Experimentally, BaZrO3 (Pm-3m) has a volume of 14.73 Å³/atom (diffraction). According to rigid-ion Morse (force field), BaZrO3 (#140) (remark: doubtful) has a volume of 15 Å³ per atom.

According to DFT (PBEsol), CsLiZnS2 (I-4m2) has a volume of 22 Å³ per atom.

At the DFT (PBEsol) level, La2PdGe (#38) shows a volume of 25 Å³ per atom.

At the r2SCAN meta-GGA level, MgAs2 (#11) shows a volume of 22 Å³ per atom.

As measured, FePt (P4/mmm) has a volume of 13.70 Å³/atom (diffraction). According to DFT-LDA, fct FePt has a volume of 13 Å³ per atom.

At the PET-OMAD-S (machine-learned potential) level, Sr2GaSi (#38) shows a volume of 28 Å³ per atom.

At the DFT (PBEsol) level, NiAuIn4 (P4/mmm) shows a volume of 21 Å³ per atom.

At the r²SCAN+rVV10 level, ScInSb2S6 (#160) ((0001)-plane biaxial strain: +3%) shows a volume of 24 Å³ per atom.